According to r²SCAN, Pd5Ag2CdSn2 (#166) has a shear modulus of 25 GPa and a Young's modulus of 71 GPa. According to r2SCAN+rVV10, CsPdCl3 (#194) has a V/N of 27 Å^3/atom. At the r²SCAN level, body-centered cubic Au shows a V/N of 18 Å^3/atom. In the lab, Au (Fm-3m) shows a volume of 16.96 Å³/atom (diffraction). At the r²SCAN level, Sr4HgCdPb2 (#166) shows a heat of formation of -0.7 eV/atom. According to r²SCAN, YFe2AsN (#63) has a D_calc of 6.83 g/cm3, a cohesion energy of 5.02 eV/atom and a density of states at the Fermi level of 0.266 per eV per atom. According to GGA-PBE, HfIrBe (Pnma) has a D_calc of 14.34 g/cm3, an energy relative to the most stable decomposition products of -62 meV/atom, a cohesion energy of 6.59 eV/atom and a density of states at the Fermi level of 0.55 per eV per atom. According to PBEsol+DMFT at 600 K with a fixed double counting, paramagnetic, SmMnCoSi2 (I-4m2) (double counting: fixed, kelvin: 600) (remark: 4f levels left out; 4f moments left out) has a theoretical paramagnetic-phase band gap from dynamical mean-field theory of 0.0 eV, a DMFT mass enhancement of 2.6, a Sommerfeld parameter γ per f.u. in dynamical mean-field theory (DMFT) of 39.0 mJ/(mol K²), a largest long-lived local moment of the paramagnet along a single axis from dynamical mean-field theory of 1.6 μ_B and a largest equal-time local moment along one axis in DMFT of 2.41 μ_B. According to r²SCAN, PuNbO4 (#15) has a heat of formation of -3.3 eV/atom.